Simulation summary

Crystal & Space group & Case & Functional & Remark & Result & measured \\
\hline
Ni4Cu2InGa & I4/mmm & - & DFT (PBEsol) & - & calculated electronic band gap 0.00 eV & - \\
C$_{15}$Bi$_2$O$_{15}$W$_3$ & P-1 & under an applied pressure of 2 GPa & r2SCAN+rVV10 & - & volume per atom 14.9 Å³ per atom & C15Bi2O15W3 (P-1) at ambient pressure: volume 17.61 Å³/atom (diffraction) \\
TiV$_2$Si$_2$C$_5$ & P3m1 & - & PET-OMat-S (machine-learned potential) & - & bulk modulus B$_0$ 186 GPa & - \\
hexagonal indium(III) nitride & - & applied [1-100]–[11-20] shear of +1.12% & PET-OMat-S (machine-learned potential) & - & strain energy 0.359 meV atom⁻¹; shear component of the stress tensor 0.636 GPa & - \\
Pb2SnTiO6 & P4/mmm & - & DFT (PBEsol) & - & volume per atom 12.8 Å³ per atom & - \\
C14H12N2O4 & P-1 & - & HSE06+D3 & - & volume per atom 9.5 Å³ per atom & volume 9.71 Å³/atom (173 K, diffraction) \\
BaMgAgGa & R3m & +2.4% uniaxial strain along [0001] & DFT (PBEsol) & doubtful & strain energy 2.143 meV atom⁻¹ & - \\
MoPt2-type Pt$_2$V & Immm & - & PBEsol+DMFT & - & max. long-lived d moment (PM state) 0.288 μB; largest instantaneous d-electron local moment 1.903 μB; quasiparticle mass renormalisation 1.262 & - \\
C$_4$H$_6$O$_2$S$_2$ & P-1 & - & HSE06+D3 & - & calculated electronic band gap 3.86 eV & - \\
WCdZnCaO$_6$ & R3 & - & HSE06 hybrid DFT & - & density 6.530 g/cm^3; average distance from each atom to its closest neighbor 1.974 Å; lattice parameter a 5.456 Å; unit-cell parameter c 14.73 Å; ⟨d⟩ from the W site to its 6 NNs 1.934 Å & - \\
SnIn$_2$Pd$_6$Sb & P-6m2 & - & r2SCAN meta-GGA & - & average DOS within approximately ±0.2 eV of the Fermi level 0.457 states/eV per atom & - \\
RbMgCrI6 & P312 & - & r2SCAN meta-GGA & - & net magnetization 0.33 Bohr magnetons per atom & - \\
Ni$_4$PtPdMn$_4$ & P4/m & - & r2SCAN+rVV10 & - & net magnetization 1.84 Bohr magnetons per atom & - \\
CuCaO$_2$ & Cmmm & under an applied pressure of 4 GPa & DFT (PBEsol) & - & volume per atom 11.2 Å³ per atom & - \\
magnesium aluminum oxide (MgAl$_2$O$_4$) & R3m & - & PET-OMat-S (machine-learned potential) & - & volume per atom 9.7 Å³ per atom & MgAl2O4 (Fd-3m): volume 9.87 Å³/atom (diffraction) \\
Ag$_3$Ba$_2$YO$_6$ & P4/mmm & under an applied pressure of 8 GPa & r2SCAN meta-GGA & - & lattice parameter a 4.002 Å; unit-cell parameter c 11.84 Å; density 6.859 g/cm^3; average distance from each atom to its closest neighbor 2.177 Å; minimum distance from Ag to its nearest neighbors 1.979 Å; first-shell Ag bond distance (max.) 2.006 Å & - \\
AgAuO$_2$ & R-3m & - & SevenNet-l3i5 (machine-learned potential) & - & volume per atom 15.5 Å³ per atom & - \\
Hg$_3$PbTe$_4$ & P-43m & - & r2SCAN meta-GGA & - & bulk modulus B$_0$ 35 GPa & - \\
RhIrMn$_3$Se$_8$ & Cm & under an applied pressure of 4 GPa & PBEsol+DMFT & not the ground state & max. long-lived d moment (PM state) 3.577 μB; largest instantaneous d-electron local moment 3.740 μB & - \\
ZnN6 & C2 & - & r2SCAN meta-GGA & - & volume per atom 13.9 Å³ per atom & - \\
tin(IV) selenide (SnSe$_2$) & Pbca & - & r2SCAN meta-GGA & doubtful & average DOS within approximately ±0.4 eV of the Fermi level 0.401 states/eV per atom; Hill shear modulus 5.00 GPa; isotropic Young's modulus in the Voigt–Reuss–Hill (VRH) scheme 14.40 GPa; Poisson's ratio (Voigt–Reuss–Hill average) 0.441; longitudinal acoustic velocity (polycrystalline average) 3.018 km/s; isotropic aggregate V$_S$ 0.984 km/s & - \\
Ga$_6$P$_2$AsSb$_3$ & P3m1 & biaxially strained by -1% in the (0001) plane & DFT-LDA & - & strain energy 2.447 meV atom⁻¹; mean in-plane normal stress in the tension-positive convention -1.558 GPa & - \\
Al$_2$Au$_3$Sr & P6/mmm & - & MS-PBEl & - & volume per atom 20.3 Å³ per atom & - \\
InAlW$_2$S$_8$ & C2/m & C2/m-ordered, unlike-pair fraction 100% & r2SCAN meta-GGA & - & heat of formation -0.67 eV/atom & - \\
FeLiBr$_2$I$_2$ & C2 & biaxially strained by +0.75% in the (001) plane & DFT (PBEsol) & - & net magnetization 0.00 Bohr magnetons per atom & - \\
Pb$_3$InPt$_4$La$_2$ & P-4m2 & - & r2SCAN meta-GGA & - & refractive index at 589 nm 2.031; refractive index at 193 nm 1.538; 193 nm extinction coefficient 2.138 & - \\
C32H30O8S2 & P-1 & - & PBEsol+D3(BJ) & - & calculated smallest valence-to-conduction band gap at the same k-point 0.725 eV & - \\
cesium lead tribromide (CsPbBr$_3$) & P4/mbm & biaxially strained by +2.4% in the (001) plane & HSE06 hybrid DFT & - & calculated smallest valence-to-conduction band gap at the same k-point 2.647 eV; harmonic mean of the directional hole effective masses 0.223 m0; strain energy 5.103 meV atom⁻¹; mean in-plane normal stress in the tension-positive convention 0.761 GPa & unstrained CsPbBr3 (Pnma): hole mass 0.24 m_e (single crystal, angle-resolved photoelectron spectroscopy) \\
ScCdSbS & R3m & - & DFT (PBEsol) & - & Hill shear modulus 8.28 GPa; isotropic Young's modulus in the Voigt–Reuss–Hill (VRH) scheme 23.40 GPa; elastic stiffness constant C$_{11}$ 53.76 GPa; elastic stiffness constant C$_{12}$ 33.50 GPa; elastic stiffness constant C$_{13}$ 40.10 GPa & - \\
CoNiAg2 & P-6m2 & - & MACE-MPA-0 (machine-learned potential) & - & Hill shear modulus 45.68 GPa; isotropic Young's modulus in the Voigt–Reuss–Hill (VRH) scheme 122.2 GPa; elastic stiffness constant C$_{11}$ 218.1 GPa; elastic stiffness constant C$_{12}$ 125.0 GPa; elastic stiffness constant C$_{13}$ 65.57 GPa; elastic stiffness constant C$_{33}$ 194.0 GPa & - \\
Al$_2$InC & R-3m & - & DFT (PBEsol) & - & softest optical mode frequency at q = 0 (negative if unstable) 39.15 cm^-1 & - \\
alpha-cristobalite SiO2 & P41212 & +3% shear strain between [001] and [110] & rSCAN & - & electron effective mass m* 0.53 m0 & SiO2 (amorphous): electron mass 0.5 m_e (film, tunnelling effective mass, thermally grown thin oxide, Fowler-Nordheim tunnelling) \\